Calculated properties

[PET-MAD-S 1.6 (machine-learned potential)] SnGe4Si7 (space group P3m1) (remark: without LO-TO splitting): top zone-centre optical mode = 483 cm^-1
[HISS] La3Al15Zr5O37 (space group Cc), same cell size and shape as La3Al15Ti5O37 (remark: doubtful: the cells may differ in a second way, such as a distortion that only some of them made, so their differences needn't come from the stated change): computed lowest direct band-gap energy E_dir = 6.231 eV
[LDA] YScGaN3 (space group Imm2), at 10 GPa: direction-averaged hole mass m_h (harmonic mean) = 0.468 m0
[HSE06] BaPd2As2 (space group P4/mmm), at 3 GPa: computed band gap = 0.0 eV; vs measured: BaPd2As2 (P4/mmm) at ambient pressure: band gap = 0 eV (a metal, no gap)
[PBEsol] Ge2Bi2Se5, 2D slab, both in-plane lattice constants changed by +0.5%: ionization potential = 5.5 eV
[PBEsol] CsInBiH (space group P3m1), -1% biaxial strain in the (0001) plane: 50th-percentile optical transition energy = 2.319 eV, strain energy per atom = 1.297 meV/atom, average of the two in-plane principal stresses (tension taken as positive) = -0.578 GPa
[PET-OMat-S (machine-learned potential)] CuCoPtPd (space group Pmmm): lowest zone-centre optic mode frequency (negative when imaginary) = 106.9 cm^-1
[HSE06] Mg4VO5 (space group I4/m), 120° spiral spin structure: computed band gap = 3.0 eV
[PBEsol] NaLiCuF6 (space group P-31c): formation energy per atom = -1.9 eV/atom
[SCAN] LuSeH (space group P-6m2): formation energy per atom = -1.5 eV/atom
[SOGGA] AgCu2Al5 (space group Cm): density of states within about 0.2 eV of the Fermi energy = 0.293 states/eV per atom
[PET-MAD-S 1.6 (machine-learned potential)] TiPt2Al (space group P4/mmm), under biaxial strain of -2% in the (001) plane: strain energy per atom = 11.04 meV/atom, average of the two in-plane principal stresses (tension taken as positive) = -6.192 GPa
[rev-vdW-DF2] SnPt3Te8 (space group P-3m1), +2% biaxial strain in the (0001) plane: density of states within about 0.4 eV of the Fermi energy = 0.412 states/eV per atom, strain energy per atom = 8.089 meV/atom, average of the two in-plane principal stresses (tension taken as positive) = 2.386 GPa
[PBEsol] InAl5As3P3 (space group P3m1): electron effective mass = 0.33 m0
[r²SCAN] HfZrMoN2 (space group Cm): mean atomic volume = 13 Å^3/atom
[DD-PBE0] Cd2Nb2O7 (space group C2/m): computed lowest direct band-gap energy E_dir = 5.528 eV
[PBEsol] ScCo3B2 (space group P6/mmm): density of states within about 0.2 eV of the Fermi energy = 0.511 states/eV per atom
[HSE06] RhPd3 (space group Cmmm): formation energy per atom = 0.1 eV/atom
[r²SCAN] MgAl2O4 spinel (space group Fd-3m), -0.75% uniaxial strain along [111]: mean atomic volume = 9 Å^3/atom; vs measured: unstrained MgAl2O4 (Fd-3m): volume = 9.87 Å³/atom (diffraction)
[WC] Ca2ScTaO6 (space group Fm-3m): direction-averaged hole mass m_h (harmonic mean) = 1.274 m0
[r²SCAN] MoCoGaC (space group P-6m2): formation energy per atom = 0.0 eV/atom
[PBEsol] Cs2NaVI6 (space group P-3m1): θ_D^el = 94.41 K
[PBEsol] VCu3 (space group Pm-3m), same cell size and shape as VIr3: density of states within about 0.2 eV of the Fermi energy = 0.654 states/eV per atom, ⟨v_F⟩ = 3.686 10⁵ m/s, spin polarisation in the vicinity of the Fermi level = -4.70 %, highest spin magnetic moment among all atomic sites = 2.096 μ_B
[MACE-MPA-0 (machine-learned potential)] In4BiAs2Sb (space group P-4m2): bulk elastic modulus = 43 GPa